DFT results

## Mo1 Se1 Te1 in P6_3mc, No. 186, (0001)-plane biaxial strain: +0.8%
PBE+D3(BJ) results
average volume per atom: 21.9 Å3/atom

## Mg1 O8 Sc4 Zn1 in F-43m, No. 216, +2.4% axial strain along [001] at fixed cross-section
GLLB-SC results
electron band mass: 0.55 mₑ

## Ba4HfZrPb2O12 in P4/mmm
DFT-PBE results
remark: doubtful: the gap is so narrow that the bands may be inverted
electron band mass: 0.18 mₑ

## ZrTa2C3 in P-3m1, +0.8% uniaxial strain along [0001]
r2SCAN+SOC results
density of electronic states g(E) within roughly 0.2 eV on either side of the Fermi level: 0.278 states/eV per atom
energy relative to the unstrained structure: 1.042 meV/atom
uniaxial stress (tension positive): 3.709 GPa

## MnCu3 in Pm-3m
DFT-PBE results
remark: not the ground state
E_f: 0.13 eV atom⁻¹

## RuCoSi4 in R-3m
DFT-PBE results
E_f: -0.33 eV atom⁻¹

## Ru2IrNi2Al5 in P4mm
MACE-MPA-0 (machine-learned potential) results
average volume per atom: 13.0 Å3/atom

## Al5 As2 P3 in I-4m2, No. 119
DFT-PBE results
average volume per atom: 21.9 Å3/atom

## HgZnS2 in R3m, +2% biaxial strain in the (0001) plane
DFT-PBE results
average volume per atom: 24.0 Å3/atom

## cubic germanium(II) selenide
DFT-r2SCAN results
bulk elastic modulus: 64 GPa
measured: GeSe (Pnma): bulk modulus = 37.9 GPa

## stannous selenide (SnSe), ultrathin sheet, fixed GeSe cell
PW91 results
calculated minimum direct band gap: 1.038 eV

## C11b niobium disilicide
SevenNet-l3i5 (machine-learned potential) results
remark: without LO-TO splitting
maximum zone-center phonon frequency (no LO-TO splitting): 394 1/cm